Simulation summary

## C₅H₃I₂N in Fmm2, uniaxial strain ε = +0.75% along [100]
HSE06+D3 results
lattice parameter along the a axis: 7.052 Å
b: 17.25 Å
lattice parameter c: 6.219 Å
calculated density: 2.905 g/cm3
nearest-neighbor distance averaged over all atoms: 1.332 Å
distance from carbon to the closest atom in its first coordination shell: 1.080 Å
experiment: C5H3I2N (Fmm2): a = 6.804, b = 17.011, c = 6.196 Å (148 K, diffraction, on the paper's own axes)

## corundum-type Mg₄Ta₂O₉, ε_biax = +1% in the (112̄0) plane
PBEsol results
CBM effective mass: 1.18 m_0

## C4H5BrClN3 in P-1, +1.5% biaxial strain in the (001) plane
r²SCAN+rVV10 results
strain energy: 0.400 meV per atom
direction-averaged in-plane stress σ_ip (positive for tension): 0.343 GPa

## Nb3 Ta10 in P1̄, external pressure of 12 GPa
PET-MAD-S 1.6 (machine-learned potential) results
cell volume per atom: 16.7 Å3/atom